{"compound": "aluminium trichloride", "space_group": "#12", "method": "r2SCAN+D3(BJ)", "hole mass (harmonic mean over directions) [m_e]": 1.516}
{"compound": "fluorite-type platinum dialuminide", "space_group": "#225", "lab value": "volume 17.20 Å³/atom (diffraction)", "method": "revPBE", "volume [Å³ per atom]": 18}
{"compound": "LuCoMnSi₂", "space_group": "#119", "method": "PBE", "density of states within about 0.4 eV of the Fermi level [states/eV per atom]": 0.762, "spin polarisation near the Fermi level [%]": -39.65, "largest spin moment on one atom [μB]": 1.731}
{"compound": "CoCu", "space_group": "P4/mmm", "method": "MACE-MPA-0 (machine-learned potential)", "bulk modulus [GPa]": 163}
{"compound": "LiLa₂TaO₆", "space_group": "#14", "method": "SevenNet-l3i5 (machine-learned potential)", "shear modulus (Hill average) [GPa]": 47.76, "Young's modulus (Hill average) [GPa]": 123.6}
{"compound": "Sb₂Se₂Te", "system": "sheet", "method": "PBEsol+D3(BJ)", "electron affinity [eV]": 4.9}
{"compound": "LaFeGe₃", "space_group": "#107", "system": "(100) surface plane, 4.3 Å thick", "method": "PBEsol", "mean distance to the nearest neighbour [Å]": 2.554, "distance between the film's outermost nuclei [Å]": 2.415, "shortest distance between two atoms [Å]": 2.382}
{"compound": "ordered Nb₀.₅Ta₀.₅SSe", "system": "sheet", "method": "WC", "remark": "doubtful", "density of states within about 0.4 eV of the Fermi level [states/eV per atom]": 0.647}